DFT results

Formula; Symmetry; Case; Theory; Remark; Result; observed
HfMnGe; P-62m; (10-10) surface plane, 11.3 Å film; GGA-PBEsol; -; "average nearest-neighbor distance 2.544 Å; slab thickness between the outermost nuclei 9.892 Å; minimum atomic pair distance r_min 2.400 Å"; -
Hf2Ta3NbN6; P-6m2; neutral interstitial B atom, 48-atom cell, from the pure elements; PET-OMat-S (machine-learned potential); -; formation energy E_f 3.45 eV; -
4H-germanium; -; (10-10) surface plane, 13.9 Å film, hydrogen-capped; HSE; -; electron affinity χ 3.34 eV; -
TiGeSi; Fdd2; (010) surface plane, 10.7 Å film; WC; -; work function φ 3.95 eV; -
NbMo; Cmmm; -; GGA-PBEsol; -; "mean density of states in a window of roughly ±0.2 eV centred on EF 0.630 states/eV per atom; ⟨vF⟩ 7.464 10⁵ m/s"; -
WMo3Se8; P-6m2; neutral F interstitial, 36-atom cell, from the pure elements; LDA; doubtful: it includes the strain energy of another functional's geometry; formation energy E_f 1.23 eV; -
TiRuSi; Pnma; (001) surface plane, 10.9 Å film; GGA-PBE; -; "average nearest-neighbor distance 2.449 Å; slab thickness between the outermost nuclei 9.380 Å; minimum atomic pair distance r_min 2.326 Å"; -
Ta2O5 (tantalum(V) oxide); Cmmm; (010) surface plane, 6.5 Å film; r²SCAN; -; VBM depth below vacuum 5.88 eV; -
LaTiSi2; Pmn21; (100) surface plane, 5.6 Å film; GGA-PBEsol; -; surface energy 1.25 J m-2; -
Ti3CN2; P-3m1; neutral C vacancy, 24-atom cell; GGA-PBE; -; mean density of states in a window of roughly ±0.4 eV centred on EF 0.395 states/eV per atom; -
GaSn; I-4m2; (100) surface, 11.1 Å film; LDA; -; work function φ 4.21 eV; -
ZnSeO4 (zinc selenate); P2/c; (001) surface plane, 4.8 Å film; CHGNet 0.3.0+D3(BJ) (machine-learned potential); doubtful: the cells may differ in a second way, such as a distortion that only some of them made, so their differences needn't come from the stated change; surface energy -0.04 J m-2; -
Ga3Se2S; Cm; two-dimensional (2D) nanosheet, 2 layers; HSE06@PBE; -; computed lowest direct band-gap energy E_dir 2.451 eV; -
Cd3In; R-3m; -; GGA-PBE; -; V/N 24.1 Å^3/atom; -
C14 SrMg2; P63/mmc; -; GGA-PBE; -; ΔEf -0.10 eV atom⁻¹; formation enthalpy -21.4 kJ/mol, or -0.0738 eV per atom
InGaSe2; P-3m1; sheet, 3 layers; LDA; doubtful; VBM depth below vacuum 5.76 eV; -